Fe5B2Si [I4/mcm], under 9 GPa / r2SCAN / theoretical energy gap 0.00 eV; vs experiment: Fe5B2Si (I4/mcm) at ambient pressure: band gap = 0 eV (metallic, no gap)
ordered BaTe0.75S0.25 [Pm-3m] / SCAN / theoretical energy gap 2.06 eV
BAl3P2As2 [Cmm2] / HSE12s / theoretical energy gap 1.35 eV
zinc hexafluorotitanate [Fm-3m], under 16 GPa / LC-ωPBE / theoretical energy gap 12.02 eV